When AgAu5Ga [P4/mmm] is calculated with DFT (r2SCAN), the theoretical density is 15.33 g/cm3, the energy relative to competing phases is 13 meV per atom, the atomisation energy per atom is 3.35 eV/atom and the electronic DOS g(E$_F$) is 0.29 per eV per atom. We ran r2SCAN+U on La$_3$VO$_6$ [Cmc2$_1$, No. 36] and found that its ΔE$_f$ is -3.45 eV/atom. When NaGeSbTe3 [Cm] is calculated with r2SCAN+rVV10, the magnetic moment per atom is 0.00 μ_B/atom. When Ag$_2$Zn$_2$TeO$_6$ [C2/m, No. 12] is calculated with DFT (r2SCAN), the magnetic moment per atom is 0.00 μ_B/atom. When Sc3Ge [P42/n] is calculated with DFT (r2SCAN), the theoretical density is 3.93 g/cm3, the energy relative to competing phases is 41 meV per atom, the atomisation energy per atom is 4.56 eV/atom and the electronic DOS g(E$_F$) is 0.93 per eV per atom. We ran the study of adsorption in HSE06 (starting from r2SCAN's structures) on the (110) surface of Ti3Ge [P42/n] and found that its E$_{ads}$(H) from HSE06 is -1.07 eV, its E$_{ads}$(N) from HSE06 is -2.12 eV and its HSE06 adsorption energy difference ΔE_H* − ΔE_N* is 1.05 eV. We ran DFT (r2SCAN) on a (10$\bar{1}$0)-oriented surface of Zr$_5$Ru$_{19}$P$_{12}$ [P$\bar{6}$2m, No. 189] and found that its adsorption energy E$_{ads}$ of H at the r2SCAN level is -1.25 eV. We ran r2SCAN+rVV10 on zincblende CdSe and found that its theoretical density is 5.60 g/cm3, its energy relative to competing phases is -376 meV per atom and its atomisation energy per atom is 2.74 eV/atom. As measured, it has a density of 5.66 g/cm³ (zinc blende). As measured, CdSe (P63mc) has a cohesive energy of 108.8 kcal/mol (atomization energy per formula unit). We ran HSEsol on CaMg$_7$Cd$_{24}$Te$_{32}$ [Fmm2, No. 42] and found that its magnetic moment per atom is 0.00 μ_B/atom. When the point defect V$_{Ag}^{×}$ in AgRhS$_2$ [P2$_1$/m, No. 11] (Ag-rich chemical potentials) is calculated with DFT (r2SCAN), the defect formation energy is 1.05 eV. When Cu$_{24}$RhTi$_3$Mo$_4$Se$_{32}$ [I$\bar{4}$2m, No. 121] is calculated with DFT (r2SCAN), the bulk elastic modulus is 37 GPa. When Cs$_2$Ag$_2$ZrTe$_4$ [C222, No. 21] is calculated with HSE06+D3, the computed band gap E$_g$ is 1.84 eV. When a (1 0 7)-oriented surface of Nb$_5$In$_2$ [I4/mmm, No. 139] is calculated with the study of adsorption in HSE06+D4 (starting from r2SCAN's structures), the N adsorption energy (HSE06+D4) is -3.03 eV. We ran DFT (r2SCAN) on a (1 0 $\bar{1}$)-oriented surface of Gd$_4$O$_4$(BO$_3$)Cl [P2$_1$/c, No. 14] and found that its specific surface energy is 0.88 J m⁻². We ran DFT (r2SCAN) on Zr3Ag4 [I4/mmm] and found that its ΔE$_f$ is -0.10 eV/atom. We ran r2SCAN+rVV10 on Ce$_5$Zr$_3$O$_{16}$ [C222, No. 21] and found that its average volume per atom is 12.6 Å3/atom. We ran RPBE on a (0 0 1)-oriented surface of Nb$_2$Se [C2/m, No. 12] and found that its hydrogen adsorption energy calculated with the RPBE functional is -0.10 eV, its ΔE_OH* (RPBE) is -0.53 eV and its RPBE adsorption energy of H relative to that of OH is 0.43 eV. When a vanadium substitutional on Ge in Ag$_2$GeS$_3$ [Cmc2$_1$, No. 36] is calculated with r2SCAN, against HSE06's band edges, the donor ionisation energy (E$_C$ − E$_D$) is 1.17 eV, the acceptor ionisation energy (E$_A$ − E$_V$) is 1.37 eV, the depth of the defect's deepest level from the nearer band edge is 0.46 eV, the defect-related photoluminescence (PL) peak energy is 0.95 eV and the classical capture barrier height in the configuration coordinate diagram is 1.04 eV. We ran DFT (r2SCAN) on La$_{23}$FeAl$_{72}$ [P$\bar{6}$m2, No. 187] and found that its computed band gap E$_g$ is 0.00 eV. When Pt$_3$SnC$_{32}$S$_{16}$F$_{48}$ [P$\bar{1}$, No. 2] (non-spin-polarized) is calculated with r2SCAN+D4, the average volume per atom is 14.6 Å3/atom. When Sr$_2$CaTeO$_6$ [P2$_1$/c, No. 14] is calculated with r2SCAN+rVV10, the theoretical density is 5.28 g/cm3, the energy relative to competing phases is -39 meV per atom and the atomisation energy per atom is 5.26 eV/atom. When C14 HfFe$_2$ is calculated with DFT (r2SCAN), the magnetic moment per atom is 1.23 μ_B/atom. In experiments on HfFe2 (Fd-3m), the net moment is 1.12 μB/atom (at 4.2 K). When D019 La$_3$Al is calculated with DFT (r2SCAN), the G is 21 GPa and the Young's modulus is 52 GPa. We ran hybrid DFT (HSE06) on Ba$_2$MoO$_5$ [Pnma, No. 62] and found that its computed band gap E$_g$ is 3.48 eV. We ran NEVPT2 on spinel ZnGa$_2$O$_4$ [Fd$\bar{3}$m, No. 227] and found that its vertical excitation energy to the ⁴T2 state of Cr(III) is 2.30 eV and its ⁴A2→⁴T1(F) transition energy of Cr³⁺ is 3.34 eV. When Bi$_2$WO$_6$ [Aea2, No. 41] is calculated with an optimally tuned hybrid (PBE-based, with a spin-orbit correction), the computed lowest direct band gap minus fundamental band gap from the optimally tuned hybrid is 0.00 eV. We ran DFT (r2SCAN) on TaNbMo [Fmm2] and found that its ΔE$_f$ is -0.07 eV/atom. When CsGaS$_2$-mC16 [C2/c, No. 15] is calculated with r2SCAN+rVV10, the magnetic moment per atom is 0.00 μ_B/atom. We ran DFT (r2SCAN) on Zr$_6$As$_2$O [C2/m, No. 12] and found that its ΔE$_f$ is -1.33 eV/atom. When Ba$_2$HgO$_3$ [R$\bar{3}$m, No. 166] is calculated with DFT (r2SCAN), the average volume per atom is 22.7 Å3/atom. We ran DFT (r2SCAN) on CuZn2InS4 [I-4] and found that its magnetic moment per atom is 0.00 μ_B/atom. We ran r2SCAN+rVV10 on NiAuIn$_2$ [P$\bar{3}$m1, No. 164] and found that its bulk elastic modulus is 104 GPa.